According to revPBE, the (001) surface of rock-salt TiN in Fm-3m (6.4 Å film) (remark: doubtful: it includes the strain energy of another functional's geometry) has a surface energy σ of 1.02 J/m2.
According to AM05, rutile vanadium dioxide in #136 has a V/N of 9.6 Å3/atom. In the lab, it shows a volume of 9.77 Å³/atom (diffraction).
At the rev-vdW-DF2 level, a nanosheet of ordered MoTe1.5S0.5 in #8 (N = 2 layers) shows an average nearest-neighbour interatomic distance of 2.570 Å, a vertical distance between the top and bottom atoms of 10.71 Å and a mean interlayer distance of 6.949 Å.
At the MACE-MPA-0 (machine-learned potential) level, yttria (Y2O3) in #60 shows a V/N of 14.5 Å3/atom. Experimentally, Y2O3 (Ia-3) has a volume of 14.87 Å³/atom (diffraction).
At the PW91 level, the (11-20) face of As2 Ga1 In2 P1 in #156 (8.3 Å thick film) shows a VBM depth below vacuum of 5.07 eV.
According to SevenNet-l3i5 (machine-learned potential), the (11-20) surface of ZrWN2 in P-6m2 (3.6 Å film) (remark: doubtful) has a surface energy σ of 0.84 J/m2.
According to DFT-LDA, a nanosheet of CdI2-type hafnium disulfide (N = 4 layers) has a VBM depth below vacuum of 6.48 eV.
At the PBE+D3(BJ) level, P substituting for Se in 1T-PtSe2 in P-3m1 (1 in 18) shows a substitutional energy of 0.22 eV.
At the PBE+D3(BJ) level, ordered W0.5Mo0.5S2 in #12 shows a V/N of 17.3 Å3/atom.
At the SCAN level, the (11-20) face of Al1 As3 Ga2 in #156 (8.1 Å thick film) (remark: doubtful: it includes the strain energy of another functional's geometry) shows a surface energy σ of 0.75 J/m2.
At the DFT (r2SCAN) level, a neutral Y antisite on the Al site (Y_Al) in Al1 Si2 Y2 in #12 (+1.5% biaxial (001) strain, 35-atom supercell, elemental reference states) (remark: doubtful: it includes the strain energy of another functional's geometry) shows a defect formation energy of 0.96 eV.
At the DFT (PBE) level, a Pt-on-Os substitution (Pt_Os) in CsCl-type TiOs (on 1 of 16 sublattice sites) shows a density of electronic states g(E) within roughly 0.4 eV on either side of the Fermi level of 0.314 states/eV per atom.
At the BLYP level, a (110) surface slab of cobalt disilicide (CoSi2) (approximately 8 Å thick, with Fe on the outermost Si sites) shows a density of electronic states g(E) within roughly 0.2 eV on either side of the Fermi level of 0.876 states/eV per atom, a spin polarization near the Fermi level of -19.69 % and a maximum local spin moment of 2.707 Bohr magnetons.
According to PBE+D3(BJ), a sheet of ZnGeBr6 in R3 (5 layers) (remark: doubtful) has a CBM depth below vacuum of 5.62 eV.
At the PET-OMAD-S (machine-learned potential) level, Ag3 Li1 in #225 shows a V/N of 16.1 Å3/atom.
At the DFT-LDA level, a nanosheet of Hf1 S1 Se1 in #156 (1L nanosheet) (remark: doubtful) shows a CBM depth below vacuum of 5.44 eV.